Calculated properties

Crystal	Symmetry	System	Theory	Remark	Result	experiment
cubic zinc sulphide	-	V_Zn⁰, 32-atom cell, S-rich growth conditions	SevenNet-0 (machine-learned potential)	-	energy of formation 1.63 eV	-
L12 Ni3Fe	Pm-3m	-	rSCAN	-	magnetic moment per atom 1.30 μ_B/atom	saturation moment per atom 1.183 μB (magnetic induction)
HfWN2	P-6m2	-	PBE	-	frequency of the lowest Γ-point optical mode (negative values denote imaginary frequencies) 122.3 cm⁻¹	-
MoSeTe	P63mc	sheet, 2 layers	LDA	-	electron band mass 0.60 mₑ	-
frohbergite (iron ditelluride)	-	(010) face, 6.2 Å thin film	PW91	doubtful	calculated E_gap 0.00 eV	bulk FeTe2 (marcasite, Pnnm): band gap 0.92 eV (polycrystal, thermal gap, from data above 600 K)
wurtzite AlN	P63mc	(11-20) surface, 7.8 Å film	PBE	-	surface energy σ 2.22 J/m²	-
SnGeBi4S8	C2/m	sheet, 1 layer	rVV10	-	electron affinity 5.42 eV	-
CdCl2	-	sheet	PBE	-	ionization potential 8.04 eV	-
ilmenite-type magnesium metastannate	R-3	Li_Mg, substitution level 1/8	PBE+D3(BJ)	-	calculated max. energy gap near EF 2.896 eV; calculated ε(lowest unoccupied) − ε(highest occupied) 0.000 eV	MgSnO3 (phase not stated): optical gap 3.38 eV (film, direct allowed, spray-deposited from 1:1 Mg:Sn solution, annealed at 500 C, Tauc plot)
Cu (copper)	-	-	PBE	-	length of lattice vector a 3.634 Å; ρ 8.792 g/cc; mean nearest-neighbor separation 2.570 Å; smallest interatomic separation 2.570 Å	a = 3.615 Å (fcc), density 8.9 g/cm³ (fcc, 298 K)
Pb4Pt	Ccce	-	SevenNet-0 (machine-learned potential)	-	atomic volume 29.2 Å³/atom	Pb4Pt (P4/nbm): volume 26.55 Å³/atom (diffraction)
GaAlSe3	Cc	-	PBE	-	mh* (harmonic average over directions) 1.181 mₑ; G_Hill 19.44 GPa; Hill-averaged Young's modulus 47.21 GPa; ν_VRH 0.215; speed of sound (longitudinal, polycrystalline) 3.555 km/s; speed of sound (shear waves, polycrystal) 2.143 km/s	-
ordered Ge0.5Si0.5O2	C2221	(110) face, 10.2 Å thin film	PBE+D3	doubtful: a label or description may not fit the structure that was computed	electron affinity 4.55 eV	-
ordered In0.6Al0.4As0.8Sb0.2	Cm	(010) face, 8.5 Å thin film	HSE06+D3(BJ)	-	electron affinity 3.76 eV	-
BiInAg2Li4	R3m	(11-20) face, 4.6 Å thin film	MACE-MPA-0 (machine-learned potential)	-	surface energy σ 0.52 J/m²	-
WP2	C2/m	(100) surface, 11.1 Å film	AM05	doubtful: it includes the strain energy of another functional's geometry	surface energy σ 1.80 J/m²	-